DFT results

We ran PET-OMat-S (machine-learned potential) on YbPd₂Pb₂ [#139] (remark: doubtful: it relaxed to a cell whose proportions differ from the given one's by over 8%; without LO-TO splitting) and found that its highest zone-center phonon frequency is 166 cm⁻¹. We ran r2SCAN on Li₂CdSn [#225] (remark: without LO-TO splitting) and found that its highest zone-center phonon frequency is 304 cm⁻¹. We ran SevenNet-0 (machine-learned potential) on B20 FeSi (under uniaxial strain of -4.5% in the [111] direction) (remark: without LO-TO splitting) and found that its highest zone-center phonon frequency is 426 cm⁻¹. In experiments on unstrained FeSi (cubic B20, P213), the highest zone-centre phonon is 436 cm⁻¹ (Raman scattering). When Cu₂AuBi [#216] is calculated with PBEsol (remark: without LO-TO splitting), the highest zone-center phonon frequency is 100 cm⁻¹. We ran PBE+D3(BJ) on wurtzite MgTe [#186] (under biaxial strain of +1.5% in the (0001) plane) (remark: without LO-TO splitting) and found that its highest zone-center phonon frequency is 260 cm⁻¹. We ran PET-OMat-S (machine-learned potential) on a sheet of WMoSe4 (+2.4% uniaxial strain along a shortest lattice vector, other dimensions held) (remark: without LO-TO splitting) and found that its highest zone-center phonon frequency is 329 cm⁻¹. When ZrN [P63/mmc] (+3% biaxial strain in the (0001) plane) is calculated with r2SCAN (remark: without LO-TO splitting), the highest zone-center phonon frequency is 616 cm⁻¹. When LiBGeO₄ [#82] (under biaxial strain of +2.4% in the (001) plane) is calculated with PBEsol (remark: without LO-TO splitting), the highest zone-center phonon frequency is 914 cm⁻¹.